DFT results

formula	symmetry	functional	volume [Å3/atom]	lab value
BaSrCu2As2	P-3m1	DFT-r2SCAN	24	-
gallium aluminum phosphide GaAl2P3	Cmc2_1	r2SCANh	20	-
lead beryllium oxide Pb2BeO3	R32	r2SCAN+rVV10	19	-
lithium magnesium aluminum hydride LiMgAlH6	P-31c	DFT-r2SCAN	9	-
palladium chloride PdCl2	C2/m	optB86b-vdW	23	PdCl2 (Pnnm): volume 23.33 Å³/atom (diffraction)
YPdAs	P63/mmc	DFT-r2SCAN	20	-
lithium tin sulfide Li4SnS4	C2	DFT-PBEsol	20	-
2Ha-Se2Ta	-	optB86b-vdW	22	volume 21.58 Å³/atom (diffraction)
SrCaTiO4	Cmcm	DFT-r2SCAN	15	-
potassium manganese iron sulfide KMn2FeS4	P2/c	DFT-r2SCAN	26	-
manganese copper arsenide MnCuAs	Pnma	DFT-r2SCAN	15	-
zinc indium sulfide ZnIn2S4	R-3m	DFT-PBE	23	ZnIn2S4 (R3m): volume 22.65 Å³/atom (diffraction)
pentlandite Co9S8	-	DFT-r2SCAN	13	volume 14.39 Å³/atom (diffraction)
Lu2NbO5F	P2/c	DFT-HSE06	12	-
nickel beryllium boride Ni4Be3B	Im-3m	DFT-r2SCAN	8	-
sodium strontium phosphide NaSrP	P-62m	r2SCANh	25	-
osmium silicide OsSi2	C2/m	DFT-r2SCAN	14	-
hexagonal Al4C4Si	-	DFT-PBE	11	volume 11.20 Å³/atom (298 K, diffraction)
AuC3FeN3	P2_1/m	DFT-r2SCAN	16	-
cesium thallium tungsten oxide CsTlWO4	Pnma	HSEsol	23	-
Cu3NbS4	P-42m	DFT-PBE	20	Cu3NbS4 (P-43m): volume 20.80 Å³/atom (294 K, diffraction)
NbBeC	P-6m2	DFT-r2SCAN	9	-
iron zirconium chloride FeZrCl6	P-31c	r2SCAN+rVV10	25	volume 25.20 Å³/atom (diffraction)
FeHfCl6	P-31c	r2SCAN+U+rVV10	25	volume 25.10 Å³/atom (diffraction)
alpha-SnSe	Pnma	DFT-PBE	28	SnSe (Fm-3m): volume 27.27 Å³/atom (diffraction)
zinc gold fluoride ZnAuF5	P-1	DFT-r2SCAN	14	-
titanium manganese cobalt silicide TiMnCoSi	P4_2/mmc	DFT-r2SCAN	12	-
cesium copper fluoride CsCuF6	R-3	DFT-HSE06	18	-
cesium oxide Cs2O	Fm-3m	DFT-r2SCAN	31	Cs2O (R-3m): volume 33.10 Å³/atom (diffraction)
C15 V2Zr	Fd-3m	DFT-PBE	17	volume 17.15 Å³/atom (diffraction)
lithium calcium fluoride LiCaF3	Pnma	DFT-r2SCAN	11	-
Ca2WPN5	P2	DFT-PBEsol	15	-